Computed values

| Formula | Space group | System | Method | Remark | Result | observed |
|---|---|---|---|---|---|---|
| sodium cuprate(III) | C2/m | - | r²SCAN+rVV10 | - | shear modulus 40 GPa; Young's modulus (Y) 102 GPa | - |
| MoTiMn2O6 | P1 | - | r²SCAN+U | - | density 5.14 g/cm3; ΔE vs. competing phases 25 meV atom⁻¹ | - |
| Na2LiScO2N6 | Cm | - | r²SCANh | - | enthalpy of formation -1.10 eV per atom | - |
| tetragonal chromium monoboride | I4_1/amd | - | r²SCAN | - | net spin moment 0.00 μ_B/atom | - |
| TiAs2S5 | C2 | - | HSE06 | - | theoretical minimum direct band gap 0.73 eV | - |
| HfMgN2 | R-3m | - | r²SCAN | - | enthalpy of formation -1.69 eV per atom | - |
| Sn6Mn6Sm | P6/mmm | - | r²SCAN | 4f moments left out; the magnetic order is undecided | net spin moment 1.63 μ_B/atom | Sn6Mn6Sm (Immm): saturation moment per atom = 1 μB (2 K, magnetization isotherms) |
| TmCrO3 | Pnma | - | r²SCAN+U | 4f moments left out | net spin moment 0.00 μ_B/atom | - |
| β-technetium trichloride | - | - | r²SCAN+rVV10 | the magnetic order is undecided | maximum local magnetic moment 0.71 Bohr magnetons; magnetic polarization J 0.00 T; E(lowest non-FM order) − E(FM) -1 meV per magnetic atom | - |
| CaZnSiO4·H2O | Cc | - | r²SCAN | - | volume 10.7 Å3/atom | volume = 10.56 Å³/atom (diffraction) |
| PbMgBa | P4/nmm | - | r²SCAN | - | theoretical E_g 0.00 eV | - |
| NiK3SiO5 | C2/m | - | r²SCAN | - | enthalpy of formation -2.02 eV per atom | - |
| PdBrF | P2_1 | - | r²SCAN+rVV10 | - | volume 19.8 Å3/atom | - |
| BaY2TiO6 | P21 | - | r²SCAN | - | density 4.92 g/cm3; ΔE vs. competing phases 89 meV atom⁻¹; cohesion energy 6.75 eV per atom | - |
| BeScSi | P-6m2 | - | r²SCAN | - | net spin moment 0.00 μ_B/atom | - |
| Zr2CH | P3m1 | - | PBE | - | maximum local magnetic moment 0.07 Bohr magnetons; magnetic polarization J 0.10 T; abs(P(E_F)) 46 %; E(lowest non-FM order) − E(FM) 7 meV per magnetic atom | - |
| V2AlO4 | I4_1/amd | double counting: following, kelvin: 600 | PBEsol+DMFT at 600 K | - | smaller of the magnetic-ion shares of the valence and conduction band edge states in DMFT, taken as 0 when no gap exists or a wide band sets it 0.0 % | - |
| NiPt2Ge | I4/mcm | - | r²SCAN | - | density 15.53 g/cm3; ΔE vs. competing phases 57 meV atom⁻¹; cohesion energy 5.25 eV per atom; total density of states (TDOS) at E_F 0.28 per eV per atom | - |
| In2Mg2BaN4 | C2/m | - | r²SCAN | - | net spin moment 0.00 μ_B/atom | - |
| CrIn2Te4 | C2 | - | r²SCAN+rVV10 | - | enthalpy of formation -0.33 eV per atom | - |
| AgYTl2Te3 | P2_1/m | - | r²SCAN+rVV10 | - | volume 31.7 Å3/atom | - |
| RbCuF3 | I4/mcm | - | r²SCAN | - | net spin moment 0.00 μ_B/atom | - |
| MoPdP8 | P-31c | - | r²SCAN | - | volume 15.5 Å3/atom | - |
| CrBiCl6 | P-31c | - | r²SCAN+rVV10 | - | enthalpy of formation -1.38 eV per atom | - |
| Rh4MnScSb2 | R-3m | - | r²SCAN | - | enthalpy of formation -0.64 eV per atom | - |
| SnAlCuS4 | Cmcm | - | r²SCAN | - | K_0 80 GPa | - |
| CrGeO4 | I4_1/a | - | HSE06 | - | net spin moment 0.33 μ_B/atom | - |
| Zn2Ge3O8 | P4_332 | - | r²SCAN | - | volume 10.7 Å3/atom | volume = 10.65 Å³/atom (diffraction) |
| MnCoK2F6 | Fm-3m | - | r²SCAN | - | net spin moment 0.20 μ_B/atom | - |
| ThNi2 | Cmmm | - | PBE | - | net spin moment 0.00 μ_B/atom | - |
| CuLuS2 | Pnma | - | HSE06 | - | theoretical E_g 2.79 eV | - |
| beryllia | P6_3/mmc | - | r²SCAN+rVV10 | - | shear modulus 78.2 GPa; Young's modulus (Y) 190 GPa | BeO (P63mc): Young's modulus = 345 GPa (ceramic, 99.5% pure); BeO (bromellite, P63mc): shear modulus = 162 GPa (298 K) |